{"compound": "BeCd3S4", "space_group": "#215", "method": "LDA", "cell volume per atom [Å3/atom]": 20.9}
{"compound": "C8H28F10N4O2Ti2", "space_group": "#14", "method": "LDA", "remark": "not the ground state; doubtful", "cell volume per atom [Å3/atom]": 7.9, "experiment": "volume = 8.26 Å³/atom (293 K, diffraction)"}
{"compound": "MgZnSn2Sb4", "space_group": "#82", "method": "GGA-PBEsol", "cell volume per atom [Å3/atom]": 32.6}
{"compound": "Ta9Nb2", "space_group": "#12", "method": "GGA-PBEsol", "cell volume per atom [Å3/atom]": 17.7}
{"compound": "Au3Ni4Si", "space_group": "#123", "system": "at p = 9 GPa", "method": "PET-OMat-S (machine-learned potential)", "cell volume per atom [Å3/atom]": 12.8}
{"compound": "Pt9LiAg2", "space_group": "#164", "system": "+1.6% (0001) biaxial strain", "method": "r²SCAN", "cell volume per atom [Å3/atom]": 15.5}
{"compound": "PbB2ZrO6", "space_group": "#148", "system": "at p = 8 GPa", "method": "GGA-PBEsol", "cell volume per atom [Å3/atom]": 11.5}
{"compound": "La3Y3Pd8", "space_group": "R3", "method": "PET-OMAD-S (machine-learned potential)", "cell volume per atom [Å3/atom]": 21.4}
{"compound": "monoclinic BaBiO3", "space_group": "#12", "system": "at p = 6 GPa", "method": "r²SCAN", "cell volume per atom [Å3/atom]": 15.8, "experiment": "BaBiO3 (C2/m) at ambient pressure: volume = 16.42 Å³/atom (diffraction)"}
{"compound": "Pb3SnS4", "space_group": "#31", "method": "GGA-PBEsol", "cell volume per atom [Å3/atom]": 25.3}
{"compound": "SnP", "space_group": "#36", "method": "r2SCAN+D3(BJ)", "cell volume per atom [Å3/atom]": 26.3}
{"compound": "Cd8Al", "space_group": "#139", "method": "r²SCAN", "cell volume per atom [Å3/atom]": 21.2}
{"compound": "Zr3Co4Ge2Si2", "space_group": "#71", "method": "GGA-PBEsol", "cell volume per atom [Å3/atom]": 14.1}
{"compound": "NbWAl6", "space_group": "#65", "method": "r²SCAN", "cell volume per atom [Å3/atom]": 15.3}
{"compound": "cubic perovskite CsCdF3", "space_group": "Pm-3m", "method": "r2SCAN+rVV10", "cell volume per atom [Å3/atom]": 17.8}
{"compound": "MgSbAlTe4", "space_group": "#82", "method": "rVV10", "cell volume per atom [Å3/atom]": 35.7}
{"compound": "CrP2", "space_group": "#194", "method": "HSE06", "cell volume per atom [Å3/atom]": 13.9}
{"compound": "W2MoCo3", "space_group": "Pmm2", "system": "+1.2% biaxial strain in the (010) plane", "method": "GGA-PBEsol", "cell volume per atom [Å3/atom]": 12.9}
{"compound": "LuInTe3", "space_group": "#36", "method": "rev-vdW-DF2", "cell volume per atom [Å3/atom]": 34.8}
{"compound": "Ba2SrV2O8", "space_group": "#166", "method": "PET-OMat-S+D3(BJ) (machine-learned potential)", "cell volume per atom [Å3/atom]": 15.8}
{"compound": "Sr2FeNbO6", "space_group": "#12", "system": "-1.2% [010] uniaxial strain", "method": "r2SCAN+rVV10", "remark": "not the ground state", "cell volume per atom [Å3/atom]": 12.3}
{"compound": "Sb2S7", "space_group": "P-1", "system": "-2% biaxial strain in the (001) plane", "method": "r2SCAN+D3(BJ)", "cell volume per atom [Å3/atom]": 25.6}
{"compound": "GaSnO3", "space_group": "#162", "method": "r2SCAN+D3(BJ)", "cell volume per atom [Å3/atom]": 14.6}
{"compound": "Ba2SrGaO", "space_group": "P4/mmm", "method": "BLYP", "cell volume per atom [Å3/atom]": 32.5}
{"compound": "In3B3As4Sb2", "space_group": "#156", "method": "AM05", "cell volume per atom [Å3/atom]": 22.1}
{"compound": "MgLa2TaO6", "space_group": "#148", "system": "-3% (11-20) biaxial strain", "method": "r²SCAN", "cell volume per atom [Å3/atom]": 12.2}
{"compound": "Sn2Ta2SSe7", "space_group": "#156", "system": "-0.8% (0001) biaxial strain", "method": "rev-vdW-DF2", "cell volume per atom [Å3/atom]": 23.5}
{"compound": "Sr2Zn3Ga4Sn", "space_group": "#115", "method": "GGA-PBEsol", "cell volume per atom [Å3/atom]": 20.9}
{"compound": "HfZrIr2Co2In2", "space_group": "P-4m2", "system": "-1.6% biaxial strain in the (001) plane", "method": "GGA-PBEsol", "cell volume per atom [Å3/atom]": 15.8}
{"compound": "C3H5N5", "space_group": "#14", "system": "at p = 4 GPa", "method": "LDA", "cell volume per atom [Å3/atom]": 7.0, "experiment": "C3H5N5 (P21/c) at ambient pressure: volume = 9.01 Å³/atom (298 K, diffraction)"}
{"compound": "CSe2", "space_group": "#205", "system": "at p = 4 GPa", "method": "r2SCAN+rVV10", "cell volume per atom [Å3/atom]": 23.2}
{"compound": "Li2MgGeTe4", "space_group": "#82", "method": "HSE12", "cell volume per atom [Å3/atom]": 31.1}